DFT results

crystal & space group & case & method & remark & result & measured \\
\hline
tetragonal Zr₄Co₃NiGe₄ & I4̄2m & - & DFT-PBEsol & - & D_calc 8.066 g cm⁻³; average distance from each atom to its closest neighbor 2.513 Å; a-axis length 5.352 Å; c-axis lattice parameter 12.81 Å; average distance from Co to its 12 nearest neighbors 2.629 Å; average distance from Ni to its 12 nearest neighbors 2.634 Å & - \\
L12 TiAl₃ & - & aluminum-site mercury (Hg_Al), 1 out of 24 & r2SCAN+SOC & - & DOS near EF (about ±0.4 eV) 0.503 states/eV per atom & - \\
monoclinic Y₂Zr₂N₃ (001) surface & C2/m & 11.1 Å slab & LDA (VWN) & - & DOS near EF (about ±0.2 eV) 0.707 states/eV per atom & - \\
monoclinic TiNi₂Al₅ & P2/m & aluminum-site gallium (Ga_Al) (site 3 of 4), 1 out of 20 & DFT-PBEsol & - & DOS near EF (about ±0.4 eV) 0.611 states/eV per atom & - \\
monoclinic In₃GaAl₃P₇ & Cm & neutral phosphorus-site vacancy (V_P) (site 1 of 7), supercell of 42 atoms & DFT-r2SCAN & - & maximum site-projected spin moment 0.101 μ_B & - \\
tetragonal Au₃AgCu₂ (110) surface & P4/mmm & 8.0 Å slab & EAM (force field) & - & surface energy γ 1.2 J m-2 & - \\
hexagonal UPt₄B & P6/mmm & platinum-site copper (Cu_Pt) (next to 2 B), Cu doping level: 12.5% & DFT-r2SCAN & - & DOS near EF (about ±0.4 eV) 0.647 states/eV per atom; spin polarization near the Fermi level 46.46 %; total spin magnetic moment of the cell 5.351 μ_B; maximum site-projected spin moment 2.540 μ_B & - \\
monoclinic Ga₂AlN₃ & Cc & aluminum-site manganese (Mn_Al), 1 out of 6 & DFT-HSE06 & doubtful & theoretical largest Eg near the Fermi energy 1.462 eV & Ga2AlN3 (alloy, P63mc): band gap = 4.09 eV (film, photoluminescence peak) \\